| Crystal | Symmetry | System | expt. | Functional | Remark | Result |
|---|---|---|---|---|---|---|
| HgMg3Te4 | Amm2 | ε = +2% along [001], all other strain components zero | - | DFT (PBEsol) | - | lowest optical-branch frequency at the BZ center (negative for an imaginary mode) 24.45 cm^-1 |
| MgSc2HfN4 | P2/m | uniaxially strained by +3% along [100] | - | PET-OMAD-S (machine-learned potential) | without LO-TO splitting | top zone-centre optical mode 670 cm^-1 |
| antiperovskite Cr3PtN | - | - | a = 3.879 Å (experimental column of Table 9.1) | r2SCAN meta-GGA | not the ground state; doubtful | crystallographic density Dx 10.98 g/cm³; average nearest-neighbor distance 2.061 Å; a-axis length 3.807 Å; ⟨d⟩ from the Cr site to its 2 NNs 1.904 Å |
| Cd3HgSeTe3 | Amm2 | - | - | DFT (PBEsol) | - | DOS within ~0.2 eV of EF 0.298 states/eV per atom; VRH shear modulus G 16.51 GPa; Hill-averaged Young's modulus 44.56 GPa; Poisson's ratio (Voigt–Reuss–Hill average) 0.350; isotropic aggregate VP 3.014 km/s; vt (polycrystal) 1.449 km/s |
| MnNbPt2 | P4/mmm | - | - | HSE06 hybrid DFT | - | calculated energy gap 0.00 eV |
| Pb3Sn2S4Se | R3m | - | - | PET-OMAD-S (machine-learned potential) | - | C44 45.72 GPa; Poisson's ratio (Voigt–Reuss–Hill average) 0.296; isotropic aggregate VP 3.507 km/s; vt (polycrystal) 1.889 km/s; ΘD (elastic) 213.6 K |
| Ta4Mo | R-3m | - | - | OFR2 | - | mean atomic volume 17.2 Å³ per atom |
| NaLaAuBi | F-43m | - | - | WC | doubtful: the gap is so narrow that the bands may be inverted | electron band mass 0.12 mₑ |
| Cs3Ag3As2 | R-3m | - | - | PET-OMAD-S (machine-learned potential) | - | mean atomic volume 31.7 Å³ per atom |
| Mg3ZnO4 | C2/m | +0.8% biaxial strain in the (010) plane | - | SCAN0 | - | calculated Eg (direct) 6.696 eV |
| Al2GaSb3 | R3 | - | - | HSE06 hybrid DFT | - | calculated Eg (direct) 1.099 eV |
| Hf3ZrV4Sn4 | Amm2 | - | - | r2SCAN meta-GGA | doubtful: the cell and its end members may not have kept one structure | mixing enthalpy with respect to I4/mmm HfVSn and I4/mmm ZrVSn -0.014 meV atom⁻¹ |